Simulation summary

ZrNbCN [P4/mmm, tetragonal], -1% uniaxial strain along [001]; vdW-DF-cx; DOS near E_F (about ±0.2 eV) 0.361 states/eV per atom; ⟨v_F⟩ 7.816 10⁵ m/s; strain energy per atom 2.428 meV per atom; uniaxial stress σ (positive in tension) -6.708 GPa
Ti2TaRu3 [P4/mmm]; PET-OMAD-S (machine-learned potential) (remark: without LO-TO splitting); highest-frequency Γ mode without LO–TO splitting 331 cm-1
cotunnite-type BaH2; r2SCAN meta-GGA; volume 18.5 Å³/atom [observed: volume = 18.54 Å³/atom (diffraction)]
ordered Si0.5Ge0.5 [P3m1, trigonal]; GFN1-xTB (tight binding); lowest optical phonon frequency at Γ (imaginary shown as negative) 47.97 cm-1
beta-LiAl [Fd-3m, cubic]; WC; DOS near E_F (about ±0.2 eV) 0.171 states/eV per atom; ⟨v_F⟩ 5.626 10⁵ m/s
Pt3Sn7 [Im-3m, cubic]; PET-OMAD-S (machine-learned potential); volume 22.0 Å³/atom
PtS2 [P-3m1]; PET-OMAD-S (machine-learned potential) (remark: doubtful: it includes the strain energy of another functional's geometry); ΔH_f -0.43 eV per atom [observed: formation enthalpy = -26.4 kcal/mol (298 K)]
CoAl [Pm-3m, cubic], on the lattice of IrAl; r2SCAN meta-GGA; magnetic moment 0.23 μB per atom
Co3AgCuIn [P3m1, trigonal]; DFT (PBEsol); density 9.805 g/cm³; mean distance to the closest neighbouring atom 2.517 Å; length of lattice vector a 4.183 Å; c-axis lattice parameter 5.175 Å; mean first-shell distance at the Co site 2.696 Å
Be3Cd2Zn2Se7 [R3m]; MACE-MPA-0+D3(BJ) (machine-learned potential); bulk modulus K 65 GPa
MgSnGe2Sb4 [Cm, monoclinic], -3% uniaxial strain along [010]; DFT (PBE) (remark: doubtful); strain energy per atom 8.261 meV per atom
ordered GaP0.5As0.5 [R-3m, rhombohedral]; DFT-LDA; DOS near E_F (about ±0.2 eV) 0.460 states/eV per atom; ⟨v_F⟩ 8.381 10⁵ m/s
ScGaAlN3 [P3m1, trigonal]; DFT (PBEsol); CBM effective mass 0.25 m0
InGaNAs [P3m1, trigonal], +1.2% uniaxial strain along [1-100]; DFT (PBE); DOS at the Fermi level 0.344 states/eV per atom
ordered W0.75Mo0.25O3 [I4mm, tetragonal], at 6 GPa; vdW-DF-cx; volume 13.6 Å³/atom
In4Ga2P3Sb3 [Cm, monoclinic], +1.6% biaxial strain in the (001) plane, other dimensions held; DFT (PBEsol); mean distance to the closest neighbouring atom 2.556 Å; distance from gallium to the closest atom in its first coordination shell 2.412 Å; largest Ga–ligand distance in the first coordination shell 2.694 Å
TeCrO6 [P4cc, tetragonal], at 2.5 GPa; DFT (PBE) (remark: doubtful: the gap is so narrow that the bands may be crossed or inverted); calculated lowest direct bandgap 0.128 eV
CuHgSBr [Pmma, orthorhombic], +2% biaxial strain in the (100) plane; DFT (PBE); largest Cu–ligand distance in the first coordination shell 2.799 Å; out-of-plane strain normal to (100) -2.659 %
NiCr2O4 [Fd-3m, cubic], +4.5% biaxial strain in the (001) plane; r2SCAN meta-GGA; density 5.152 g/cm³; mean distance to the closest neighbouring atom 1.977 Å; distance from nickel to the closest atom in its first coordination shell 1.990 Å; largest Ni–ligand distance in the first coordination shell 1.990 Å; out-of-plane strain normal to (001) -6.140 % [observed: unstrained NiCr2O4 (spinel, Fd-3m): density = 5.27 g/cm³]
MgCuO2 [R-3m, rhombohedral]; TPSS; magnetic moment 0.25 μB per atom
ordered Ge0.125Si0.875 [P-43m, cubic], -1% uniaxial strain along [111]; GFN1-xTB (tight binding); calculated electronic band gap 0.18 eV
ordered Sn0.5Si0.5O2 [P21, monoclinic]; HSE06@PBE; calculated electronic band gap 4.94 eV
Ba3C [P63/mcm, hexagonal]; AM05; DOS near E_F (about ±0.2 eV) 0.702 states/eV per atom
Hf2MoN3 [Immm, orthorhombic], at 12 GPa; r2SCAN meta-GGA; DOS near E_F (about ±0.2 eV) 0.334 states/eV per atom
body-centered cubic W; DFT (PBE); DOS near E_F (about ±0.2 eV) 0.458 states/eV per atom; ⟨v_F⟩ 8.045 10⁵ m/s
ZnIn2S4 [Ama2]; r2SCAN meta-GGA; orientationally averaged effective hole mass (harmonic average) 0.635 m0; relative energy vs. I-4 ordering 14.56 meV per atom
Al5InN6 [P4/mmm, tetragonal]; DFT (PBEsol); orientationally averaged effective hole mass (harmonic average) 0.446 m0
WNiAl10 [P312, trigonal]; DFT (PBEsol); DOS near E_F (about ±0.4 eV) 0.481 states/eV per atom
Al2SiO5 [C2/c]; RPBE (remark: doubtful: it includes the strain energy of another functional's geometry); energy per atom referenced to the P-1 structure 75.10 meV per atom
wurtzite GaN [P63mc]; DFT (PBEsol); calculated electronic band gap 1.77 eV [observed: band gap = 3.4 eV (hexagonal)]
rutile SnO2 [P42/mnm], +3% biaxial strain in the (001) plane; DFT (PBE) (remark: doubtful); calculated lowest direct bandgap 0.438 eV [observed: unstrained SnO2 (rutile, P42/mnm): band gap = 3.5 eV]
cubic perovskite YAlO3; DFT (PBE); volume 10.2 Å³/atom [observed: YAlO3 (P63/mmc): volume = 12.34 Å³/atom (diffraction)]